crystal, symmetry, system, measured, method, volume [Å³ per atom]
PtAl4 intermetallic, Ccce, -, -, LDA, 17
WGeSi, Cmcm, (010) in-plane biaxial strain of +1%, -, PET-OMAD-S (machine-learned potential), 14
spinel NiFe2S4, -, -, -, PET-OMat-S (machine-learned potential), 15
GaB3SbAs3, R3m, -, -, GGA-PBEsol, 17
high quartz (SiO2), -, (11-20) in-plane biaxial strain of +1.6%, unstrained SiO2 (P6222): volume 13.23 Å³/atom (diffraction), non-SCC DFTB (tight binding), 13
CuAu-ordered GaSb0.5As0.5, P-4m2, -, -, GGA-PBE, 27
ordered Zr0.25Ti0.75O2, C222, +1% uniaxial strain parallel to [010], -, GFN1-xTB (tight binding), 11
LiHg3 intermetallic, P63/mmc, (0001) in-plane biaxial strain of +3.6%, -, GGA-PBEsol, 21
GaAl4P5, I-4m2, +1% biaxial strain in the (001) plane, -, PET-MAD-S 1.6 (machine-learned potential), 21
Nb2CN, P4/mmm, -, -, PET-OMAD-S (machine-learned potential), 11
W6Mo intermetallic, Fmmm, (010) in-plane biaxial strain of +2%, -, GGA-PBE, 17
SrMg2Pb intermetallic, P4/mmm, -, -, GGA-PBEsol, 30
ordered Sn0.125Si0.875, Pmm2, -, -, r²SCAN, 22
ordered Mg0.5Cd0.5Te, P3m1, -, -, r²SCAN, 35
YBi2O4Cl, P4/mmm, (110) in-plane biaxial strain of +2.25%, unstrained YBi2O4Cl (P4/mmm): volume 16.46 Å³/atom (diffraction), GGA-PBEsol, 17
NaCl-type CdSe, -, -, CdSe (P63mc): volume 28.05 Å³/atom (diffraction), RPBE, 24
Cd3PbS4, Pm-3m, -, -, PET-OMAD-S (machine-learned potential), 21
corundum-type Ti2O3, R-3c, (10-10) in-plane biaxial strain of +1%, unstrained Ti2O3 (R-3c): volume 10.44 Å³/atom (diffraction), GFN1-xTB (tight binding), 10
Mo3Ni intermetallic, Pm-3m, -, -, MACE-MPA-0 (machine-learned potential), 14
SnSeTe, P3m1, -2.25% uniaxial strain along [1-100], -, PBE+D3(BJ), 27
HfWTiN3, Imm2, -, -, PET-OMat-S (machine-learned potential), 11
L12 Pd3Fe, Pm-3m, -, -, r²SCAN, 14
SnWO5 (tin tungsten oxide), I4mm, -, -, r²SCAN, 18
Hg2MgZn3Se6, P1, P1 order with 50% unlike pairs, -, PET-MAD-S 1.6 (machine-learned potential), 25
NbPSe, Immm, +3% uniaxial strain along [010], unstrained NbPSe (Immm): volume 17.15 Å³/atom (diffraction), GGA-PBEsol, 17
Hg2TeS, R-3m, -, -, PET-MAD-S 1.6 (machine-learned potential), 25
B5P3Sb2, R3m, -, -, GGA-PBEsol, 14
Al7N2P3As2, Cm, -, -, SevenNet-0 (machine-learned potential), 18
MnCoNi2 intermetallic, C2/m, -, -, SevenNet-l3i5 (machine-learned potential), 11
ordered CdS0.5Se0.5, P3m1, "P3m1-type order, 38% pairs of dissimilar atoms", -, PET-MAD-S 1.6 (machine-learned potential), 27
ordered Sn0.125Si0.875C, Pm, (001) in-plane biaxial strain of -1.5%, -, PET-OMAD-S (machine-learned potential), 11
CaTi2Pb2 intermetallic, P4/nmm, under 8 GPa, -, GGA-PBEsol, 23